1. cotunnite (lead dichloride): r2SCAN+rVV10 maximum zone-center phonon frequency without the nonanalytic correction 226 cm-1, position of the strongest Raman peak between 120 and 400 cm⁻¹ 165 cm-1, differential Raman cross-section per unit volume of the most intense peak between 120 and 400 cm⁻¹ 473.3 10⁻⁹ per cm and steradian, total Raman scattering efficiency in the 120–400 cm⁻¹ range (excluding LO modes) 1200.0 10⁻⁹ per cm and steradian, peak area of the strongest Raman mode in the 120–400 cm⁻¹ region normalized to the area of the entire spectrum 34 %
2. epsilon-hafnium(II) hydride: DFT (r2SCAN) maximum zone-center phonon frequency without the nonanalytic correction 1414 cm-1, wavenumber of the softest optical phonon 1022 cm-1, vibrational frequency of hydrogen moving in phase with its own copies 1191 cm-1
3. m-lanthanum orthoniobate: DFT (r2SCAN) maximum zone-center phonon frequency without the nonanalytic correction 803 cm-1, position of the strongest Raman peak between 700 and 1400 cm⁻¹ 803 cm-1, differential Raman cross-section per unit volume of the most intense peak between 700 and 1400 cm⁻¹ 320.0 10⁻⁹ per cm and steradian, total Raman scattering efficiency in the 700–1400 cm⁻¹ range (excluding LO modes) 320.0 10⁻⁹ per cm and steradian, peak area of the strongest Raman mode in the 700–1400 cm⁻¹ region normalized to the area of the entire spectrum 23 % [experimental value: highest zone-centre phonon 803.4 cm⁻¹ (monoclinic fergusonite, powder, 300 K, Raman spectroscopy)]
4. NiSi4 [R-3m]: DFT (r2SCAN) maximum zone-center phonon frequency without the nonanalytic correction 504 cm-1, wavenumber of the softest optical phonon 41 cm-1, r.m.s. frequency √⟨ω²⟩ of the vibrational modes 322 cm-1
5. barium zirconium borate (BaZr(BO$_3$)$_2$) [R$\bar{3}$]: DFT (r2SCAN) maximum zone-center phonon frequency without the nonanalytic correction 1254 cm-1, position of the strongest Raman peak between 700 and 1400 cm⁻¹ 1254 cm-1, differential Raman cross-section per unit volume of the most intense peak between 700 and 1400 cm⁻¹ 62.8 10⁻⁹ per cm and steradian, total Raman scattering efficiency in the 700–1400 cm⁻¹ range (excluding LO modes) 64.3 10⁻⁹ per cm and steradian, peak area of the strongest Raman mode in the 700–1400 cm⁻¹ region normalized to the area of the entire spectrum 26 %
6. BaHg$_2$Tl$_2$ [I4/mmm]: DFT (r2SCAN) maximum zone-center phonon frequency without the nonanalytic correction 108 cm-1, wavenumber of the softest optical phonon 18 cm-1, vibrational frequency of barium moving in phase with its own copies 54 cm-1
7. PbSnF$_6$ [R$\bar{3}$], window: 120 400: DFT (PBEsol) maximum zone-center phonon frequency without the nonanalytic correction 557 cm-1
8. aluminum oxide chloride (AlOCl) [Pmmn]: r2SCAN+rVV10 maximum zone-center phonon frequency without the nonanalytic correction 819 cm-1, position of the strongest Raman peak between 120 and 400 cm⁻¹ 250 cm-1, differential Raman cross-section per unit volume of the most intense peak between 120 and 400 cm⁻¹ 109.4 10⁻⁹ per cm and steradian, total Raman scattering efficiency in the 120–400 cm⁻¹ range (excluding LO modes) 140.1 10⁻⁹ per cm and steradian, peak area of the strongest Raman mode in the 120–400 cm⁻¹ region normalized to the area of the entire spectrum 72 %